Calculated properties

Bi<sub>4</sub>Se<sub>4</sub>Br<sub>3</sub>Cl (Cm) by PBEsol+D3(BJ) => calculated band gap 1.18 eV
Al3PSb2 (I-4m2), -4.5% biaxial strain in the (001) plane, other dimensions held by B3PW91 => calculated band gap 1.70 eV
Tl<sub>3</sub>TeI (C2/m) by rVV10 => calculated band gap 0.51 eV
ZnTaVO<sub>6</sub> (P1), (001) plane strained biaxially by +1% by HSE12 => calculated band gap 4.59 eV
CsLi<sub>2</sub>TeBr (I4mm) by HSE06 hybrid DFT => calculated band gap 3.50 eV
AgGaSe<sub>2</sub>O<sub>8</sub> (C2/m) by WC => calculated band gap 1.26 eV
Cd<sub>8</sub>S<sub>6</sub>TeSe (Pm) by evGW0@r2SCAN => calculated band gap 1.96 eV
NbFeSb (F-43m), (001) plane strained biaxially by -2% by M11 => calculated band gap 5.84 eV; vs experiment: unstrained NbFeSb (F-43m): band gap 0.51 eV (at an unstated temperature, from high-temperature transport measurements)
Cd<sub>2</sub>Zn<sub>3</sub>S<sub>2</sub>Te<sub>3</sub> (R3m), +2.4% (0001) biaxial strain, out-of-plane dimension fixed by DD-RSH-CAM => calculated band gap 1.28 eV
AlB3N4 (P-4m2), -1.5% uniaxial strain along [110] by DD-RSH-CAM => calculated band gap 5.37 eV
ZrWS<sub>4</sub> (P2/m) by optB88-vdW => calculated band gap 0.00 eV
ZnTl<sub>2</sub>SnP<sub>4</sub> (I-42m) by HSE06 hybrid DFT => calculated band gap 0.57 eV
AgCuZnAl (F-43m) by DFT-LDA => calculated band gap 0.00 eV
Ba2Ca2Au4As3P (Cm), at 3 GPa by HSE06 hybrid DFT => calculated band gap 0.00 eV
BN (P6<sub>3</sub>/mmc), initialized in the NiAs-type phase by DD-r2SCANH => calculated band gap 2.59 eV; vs experiment: BN (phase not stated): band gap 6.4 eV (300 K, indirect)
BaZn<sub>3</sub>Al<sub>4</sub> (P4/mmm), with the lattice vectors of CaZn<sub>3</sub>Al<sub>4</sub> by HSE06 hybrid DFT => calculated band gap 0.00 eV
KAlSeTe (I2<sub>1</sub>2<sub>1</sub>2<sub>1</sub>) by HSE06 hybrid DFT => calculated band gap 3.41 eV
rhombohedral CsInI2 (R-3m) by HSE06 hybrid DFT => calculated band gap 3.17 eV
ScCu<sub>3</sub> (P6<sub>3</sub>/mmc) by r2SCAN+rVV10 => calculated band gap 0.00 eV
ScAgTe<sub>2</sub> (R3m) by TPSSh => calculated band gap 0.81 eV
RbK2NaBr4 (P2/m, No. 10), +3% biaxial strain in the (001) plane by rev-vdW-DF2 => calculated band gap 3.77 eV
Ge<sub>7</sub>Si<sub>3</sub> (R3m) by HSE06 hybrid DFT => calculated band gap 1.02 eV
Ge<sub>2</sub>S<sub>3</sub> (R-3), -2% [0001] uniaxial strain by HSE06 hybrid DFT => calculated band gap 0.77 eV
InAlSe<sub>3</sub> (C2/m), pressurized to 1.5 GPa by r2SCAN+D3(BJ) => calculated band gap 1.13 eV
Sb<sub>4</sub>Se<sub>4</sub>I<sub>3</sub>Cl (Cm) by GW (G₀W₀@r2SCAN) => calculated band gap 1.15 eV
AgMg<sub>2</sub>Ga (R3m) by DFT-LDA => calculated band gap 0.00 eV
AuNCO (Cmcm) by TPSSh => calculated band gap 1.83 eV
HfSi<sub>2</sub>C<sub>3</sub> (Imm2) by LAK => calculated band gap 0.99 eV
Au<sub>2</sub>AgSn (P4/mmm) by HSE06 hybrid DFT => calculated band gap 0.00 eV
PbSnS2 (P21/m) by r2SCAN+rVV10 => calculated band gap 0.85 eV; vs experiment: PbSnS2 (Pnma): optical gap 1.05 eV
MAX-phase Sc<sub>2</sub>GaC by DFT (PBEsol) => calculated band gap 0.00 eV
MgTiGa<sub>2</sub> (P4/mmm), +0.8% [001] uniaxial strain by HSE06 hybrid DFT => calculated band gap 0.00 eV